Computed values

| formula | space group | case | functional | remark | result | lab value |
|---|---|---|---|---|---|---|
| trigonal MgCdZnO3 | P3m1 | (11-20)-oriented surface, 6.7 Å film | DFT (PBE) | - | ionization energy 5.7 eV | - |
| α-Ta2C | - | - | DFT (PBEsol) | - | density of electronic states g(E) within roughly 0.2 eV on either side of the Fermi level 0.237 states/eV per atom; average Fermi velocity 4.186 10⁵ m/s | - |
| Heusler LiAg2Sn | - | (110)-oriented surface, 4.6 Å film | PET-OMat-S (machine-learned potential) | - | specific surface energy 0.6 J/m2 | - |
| hexagonal LaPd2In | P63/mmc | (10-10)-oriented surface, 4.0 Å film | r2SCAN meta-GGA | - | E_vac − E_F 3.2 eV | - |
| monoclinic ordered Sn0.5Ge0.5Se | P21/m | 2D slab, 2 layers | HSE06@PBE | - | computed direct gap E_g,dir 1.504 eV | - |
| VAlO3 | R-3 | (0001) surface, 13.6 Å film | DFT (PBE) | doubtful: it includes the strain energy of another functional's geometry | specific surface energy 1.6 J/m2 | - |
| orthorhombic Li2Ga | Cmcm | - | PET-OMAD-S (machine-learned potential) | - | volume per atom 15 Å³/atom | volume 15.83 Å³/atom (diffraction) |
| rhombohedral ordered AlP0.2As0.6Sb0.2 | R3m | - | DFT (PBEsol) | - | length of lattice vector a 4.049 angstrom; lattice constant c 49.70 angstrom | - |
| bct In | - | (001)-oriented surface, 4.3 Å film | DFT (PBEsol) | doubtful | density of electronic states g(E) within roughly 0.2 eV on either side of the Fermi level 0.731 states/eV per atom | - |
| TaTiO4 | Cmmm | (010) surface, 13.6 Å film | vdW-DF-C09 | - | density of electronic states g(E) within roughly 0.2 eV on either side of the Fermi level 0.432 states/eV per atom; near-E_F spin polarization 63.30 %; largest on-site spin moment 0.562 μB | - |
| CrNbC2 | - | slab cut parallel to the (11-20) plane, about 7 Å thick (on the ordered crystal's own axes), with Hf for the outermost Cr | r2SCAN meta-GGA | doubtful | density of electronic states g(E) within roughly 0.2 eV on either side of the Fermi level 0.480 states/eV per atom | - |
| ordered SiAs0.5P0.5 | - | neutral As-on-P antisite defect (site 1 of 3) in a sheet, 36-atom cell | HSE03 | doubtful | ionization energy 5.9 eV | - |
| tetragonal ordered Si0.5Sn0.25Ge0.25 | P4/mmm | - | DFT (PBE) | doubtful | density of electronic states g(E) within roughly 0.2 eV on either side of the Fermi level 0.521 states/eV per atom; average Fermi velocity 10.52 10⁵ m/s | - |
| monoclinic HfGeO4 | P2/c | (001)-oriented surface, 9.9 Å film | DFT (PBEsol) | - | computed direct gap E_g,dir 2.611 eV | - |
| tetragonal Cs2NiO2 | I4/mmm | neutral Ni interstitial, 25-atom cell, from the pure elements | DFT (PBEsol) | - | formation enthalpy 2.1 eV | - |
| hexagonal ordered Na1.5Li1.5Bi | P-6m2 | - | MACE-MPA-0 (machine-learned potential) | - | G_H 13.00 GPa; Hill Young's modulus E_H 32.57 GPa; elastic stiffness c11 46.19 GPa; elastic stiffness c12 16.02 GPa; elastic stiffness c13 6.42 GPa; elastic stiffness c33 47.89 GPa | - |